PBEsol+SOC gives cubic HfAuCuIn [F-43m] (remark: doubtful) an avg. Fermi velocity v_F of 6.797 10⁵ m/s.
PBEsol gives trigonal zinc sulphide (ZnS) [P3m1] (pressure: 4 GPa) a wavenumber of the lowest-lying optical phonon at the Brillouin zone centre (negative if imaginary) of 12.66 1/cm.
HSE06 predicts that Pb2MnWO6 [Fm-3m] has a calculated bandgap energy of 1.70 eV.
In experiments on KTe (P-62m) at ambient pressure, the volume is 43.66 Å³/atom (diffraction). PET-OMat-S (machine-learned potential) predicts that α-dipotassium ditelluride (pressure: 0.5 GPa) has an average volume per atom of 42.7 Å³/atom.
PBEsol predicts that Co2Ni [C2/m] has a net magnetic moment μ of 1.29 Bohr magnetons per atom.
SevenNet-0 (machine-learned potential) gives orthorhombic Pb2MgZnS4 [Pmmm] a formation energy from the elements of -0.57 eV atom⁻¹.
HSEsol gives monoclinic CaZnO2 [P2_1/m] (pressure: 2 GPa) a calculated minimum direct energy gap of 4.004 eV.
SCAN predicts that rhombohedral Mn3Sn2S2 [R-3m] (remark: doubtful: it relaxed to a cell whose proportions differ from the given one's by over 8%) has a formation energy from the elements of -0.39 eV atom⁻¹.
PBEsol gives tetragonal NbPt5Zn2 [I4/mmm] an average volume per atom of 14.7 Å³/atom.
PBEsol gives tetragonal Ta2MnFeIr2Al2 [P-4m2] a modulus of rigidity (Hill average) of 109.4 GPa, an E_VRH of 286.0 GPa, an elastic stiffness c11 of 403.2 GPa, an elastic stiffness c12 of 150.5 GPa, an elastic stiffness c13 of 188.9 GPa and an elastic stiffness c33 of 364.9 GPa.
r2SCAN gives rhombohedral Al5N2PAs2 [R3m] (R3m site ordering, fraction of unlike pairs = 10%) a crystal density of 3.365 g cm⁻³, an average nearest-neighbor distance of 2.123 angstrom, a lattice parameter along the a axis of 3.615 angstrom and a lattice parameter c of 89.92 angstrom.
PET-MAD-S 1.6 (machine-learned potential) gives monoclinic Ti2CuAl [P2_1/m] (+1.2% uniaxial deformation along [100]) an average volume per atom of 15.2 Å³/atom.
r2SCAN gives rhombohedral Al8As7Sb [R3] an electron effective mass m* of 0.08 m_e.
PET-OMat-S (machine-learned potential) predicts that orthorhombic YScInN3 [Imm2] (-1.5% uniaxial deformation along [001]) has an elastic strain energy of 2.542 meV per atom and a uniaxial stress (+ tensile, − compressive) of -4.164 GPa.
Hartree-Fock gives tetragonal HgTa2O6 [P4_2/mnm] a calculated minimum direct energy gap of 12.32 eV.
PET-OMat-S (machine-learned potential) predicts that orthorhombic Cu2SbSn [Cmmm] (remark: doubtful: it relaxed to a cell whose proportions differ from the given one's by over 8%; without LO-TO splitting) has a highest optical phonon frequency at Γ of 140 1/cm.
HSE06+D3 gives monoclinic TiSeS4 [P2/m] a lattice parameter along the a axis of 5.827 angstrom, a b-axis length of 3.447 angstrom, a lattice parameter c of 6.082 angstrom, a crystal density of 3.467 g cm⁻³, an average nearest-neighbor distance of 2.421 angstrom and a lattice parameter β (conventional cell) of 90.64 deg.
r2SCAN predicts that hexagonal Ba4Ta2O9 [P6_3/m] (+2.4% uniaxial deformation along [1-100]) has an elastic strain energy of 2.815 meV per atom and a uniaxial stress (+ tensile, − compressive) of 2.211 GPa.
r2SCAN+rVV10 gives cubic Mn3Sn [Fm-3m] (uniaxially strained by -4.5% along [001], zero transverse strain) (remark: not the ground state) a net magnetic moment μ of 2.65 Bohr magnetons per atom.
rSCAN gives Cu2SiSe3 [Cm] (Cm order) (remark: doubtful: it includes the strain energy of another functional's geometry) an energy relative to the Cc ordering of 103.2 meV per atom.
PBEsol predicts that tetragonal Ba2MgZnN [P4/mmm] has an average volume per atom of 26.5 Å³/atom.
PET-OMat-S (machine-learned potential) gives tetragonal LaRuFeSi2 [I-4m2] an elastic stiffness c44 of 73.30 GPa, a Hill-averaged Poisson ratio of 0.245, a longitudinal wave speed c_L in a polycrystal of 5.497 km/s, a polycrystalline shear wave velocity of 3.195 km/s and a Debye temperature from elastic constants of 409.2 K.
MS2 predicts that orthorhombic SbNO [I2_12_12_1] (uniaxially strained by -4.5% along [001], zero transverse strain) has a calculated minimum direct energy gap of 1.958 eV.
PBEsol predicts that cubic Rb2NaSmCl6 [Fm-3m] (constrained to the Cs2NaSmCl6 lattice) has a density of states within about 0.2 eV of the Fermi energy of 1.119 states/eV per atom, a near-E_F spin polarization of 100 % and a largest local spin magnetic moment μ_spin of 5.044 μ_B.